When Bi3SbSe2Te4 (Cm) is calculated with PBE+D3(BJ), the computed smallest valence-to-conduction band gap at the same k-point is 0.250 eV.
When WMo2S3Se3 (Cm) is calculated with optB88-vdW, the computed smallest valence-to-conduction band gap at the same k-point is 1.354 eV.
When the (001) surface of rock-salt PbSe (Fm-3m) (15.5 Å film) is calculated with optB88-vdW, the computed smallest valence-to-conduction band gap at the same k-point is 0.828 eV. In experiments on bulk PbSe (rocksalt, Fm-3m), the smallest direct gap is 0.29 eV (300 K).
We ran GGA-PBEsol on the (11-20) surface of 2H-CuScO2 (P63/mmc) (4.8 Å film) and found that its computed smallest valence-to-conduction band gap at the same k-point is 2.017 eV. When bulk CuScO2 (3-layer polytype, R-3m) is measured, the optical gap is 3.88 eV (powder, UV-vis absorption spectra).
We ran HSE on wurtzite BP (P63mc) and found that its computed smallest valence-to-conduction band gap at the same k-point is 3.657 eV. When BP (F-43m) is measured, the smallest direct gap is 4.25 eV (film, photo- and electroreflectance).
When the Zn6As3BrCl2 (10-10) surface (P31m) (12.3 Å film) is calculated with GGA-PBEsol, the computed smallest valence-to-conduction band gap at the same k-point is 0.643 eV.
When the (010) surface of Bi2Sb2S3Te3 (Cm) (4.1 Å film) is calculated with HSE, the computed smallest valence-to-conduction band gap at the same k-point is 2.152 eV.
We ran PBE+D3 on GaAl4As5 (I-4) and found that its computed smallest valence-to-conduction band gap at the same k-point is 1.643 eV.
We ran HSEsol on HgZnSSe (P3m1) and found that its computed smallest valence-to-conduction band gap at the same k-point is 0.706 eV.
When the Fe2SbAsS2 (001) surface (P-1) (10.8 Å film) is calculated with SCAN (remark: doubtful: the gap is so narrow that the bands may be crossed or inverted), the computed smallest valence-to-conduction band gap at the same k-point is 0.212 eV.
When PtSSe (P2_1/m) is calculated with optB88-vdW (remark: doubtful: the gap is so narrow that the bands may be crossed or inverted), the computed smallest valence-to-conduction band gap at the same k-point is 0.493 eV.
We ran r²SCAN on a 2D slab of W2Se3S (Cm) (2 layers) and found that its computed smallest valence-to-conduction band gap at the same k-point is 1.446 eV.